Computed values

DFT-PBEsol gives Sn2MnZr4Hf2 (Amm2, no. 38) a volume of 20.6 Å³/atom.
r²SCAN+rVV10 predicts that Ni3CoMgO8 (R-3m, no. 166) (-1.5% biaxial strain parallel to (11-20)) has a volume of 9.6 Å³/atom.
DFT-PBEsol predicts that ZrHg3Se2Br6 (P21/c, no. 14) has a mean electron effective mass of 0.77 m_e.
r²SCAN+D3(BJ) gives HfS2O6 (P-3m1, no. 164) a formation energy of -2.16 eV/atom.
rVV10 predicts that Sn2Re2S7Se (P3m1, no. 156) has a bulk modulus of 43 GPa.
TASK predicts that Ba4PBiS (I4mm, no. 107) has a calculated smallest direct gap of 1.627 eV.
vdW-DF2 gives LuSiO (R-3m) a hole mass (harmonic mean over directions) of 0.586 m_e.
DFT-HSE06 predicts that Cd6MgS7 (R3m, no. 160) has a density of 4.360 g/cm³, a mean distance to the nearest neighbour of 2.526 Å, a lattice constant a of 4.147 Å, a lattice constant c of 70.83 Å and a mean distance from the Cd site to its 4 nearest neighbours of 2.546 Å.
PET-OMat-S (machine-learned potential) predicts that Y4As3Bi (Cmmm) has a lowest optical phonon at the zone centre (negative if imaginary) of 73.75 cm⁻¹.
EAM (force field) predicts that Pt (platinum) (R-3m, no. 166) has a volume of 15.2 Å³/atom. In experiments on Pt (Fm-3m), the volume is 15.09 Å³/atom (diffraction).
DFT-PBEsol gives Pb4Si7C (Pm, no. 6) a volume of 22.5 Å³/atom.
DFT-r2SCAN gives Mo4W3Ta2 (P-3m1, no. 164) a density of states within about 0.2 eV of the Fermi level of 0.386 states/eV per atom.